DFT results

Crystal & Space group & System & Method & Remark & Result & experimental value \\
\hline
fresnoite-type K₂V₃O₈ & - & - & r2SCAN & - & K_0 42 GPa & - \\
Ba3Ti3O8 & P4/mmm & (001) surface & r2SCAN & on (001), next to Ba, O and Ti & activation barrier E_a for dissociative adsorption of H₂(g) calculated with the r2SCAN functional 0.34 eV; ΔE‡_diss(H₂*, r²SCAN) 0.48 eV; TS energy for H₂ bond scission calculated with the r2SCAN meta-GGA 0.34 eV; DFT-r2SCAN energy of side-by-side H₂ dissociation products -0.42 eV & - \\
orthorhombic TiGeSi & Cmcm & (1 3 1) face, slab: large & RPBE & - & H adsorption energy (RPBE) -0.13 eV; ΔE_OH* (RPBE) -0.764 eV; energy of adsorption of H minus that of OH using the Hammer–Hansen–Nørskov revised PBE (RPBE) functional 0.64 eV & - \\
monoclinic K₄ThO₄ & C2/m & (0 0 1) face & HSE06, as a correction to r2SCAN+rVV10 & - & IP (HSE06) 2.11 eV; HSE06 electron affinity of the most stable surface -0.56 eV & - \\
tetragonal AgCuZnGeTe₄ & I-4 & - & r2SCANh & - & average volume per atom 28.7 Å³ per atom & - \\
Sc2Co & I4/mcm & - & PBEsol & - & average volume per atom 17.9 Å³ per atom & volume = 19.04 Å³/atom (diffraction) \\
monoclinic Pd₈Zn₂Sb & C2/m & - & r2SCAN & - & shear modulus G 42 GPa; Young's modulus 115 GPa & - \\
CaPtIn & Pnma & - & r2SCAN+rVV10 & - & ΔE_f -0.92 eV atom⁻¹ & - \\
rhombohedral gallium monotelluride & R3m & - & HSE06+D3 & - & magnetization M 0.00 μ_B/atom & - \\
BaNiTeO6 & P312 & (2-1-12) surface, no spin & r2SCAN+U & may be polar & surface energy σ 0.89 J/m2 & - \\
hexagonal Hf₃GaC₂ & P6₃/mmc & dilute Ru dopant & r2SCAN & - & enthalpy of solution of Ru 0.60 eV; E_sol(Ru) at the solubility limit 1.92 eV; ΔV per Ru atom -3.4 Å³ & - \\
wurtzite-derived zinc silicon nitride & - & - & r2SCAN+rVV10 & - & average volume per atom 10.2 Å³ per atom & - \\
HfTiAl6 & P4/mmm & - & r2SCAN & - & mean E_vac for a set of vacancies 2.02 eV & - \\
monoclinic Na₂Mg₃F₈ & C2/m & - & HSE06 & - & calculated E_gap 9.14 eV & - \\
rhombohedral ordered CdTe₀.₂₅S₀.₇₅ & R3m & - & r2SCAN+rVV10 & - & shear modulus G 15 GPa; Young's modulus 42 GPa & - \\
orthorhombic HfGaGe & Cmcm & - & r2SCAN & - & ΔE_f -0.50 eV atom⁻¹ & - \\